[HSE06@PBE] YNbO₄ (P2/c, No. 13), (001) face, d_slab = 7.9 Å: EA = 2.75 eV
[PET-MAD-S 1.6 (machine-learned potential)] Ba₂N (R3̄m, No. 166): volume = 34.2 Å³/atom [measured: volume = 35.03 Å³/atom (293 K, diffraction)]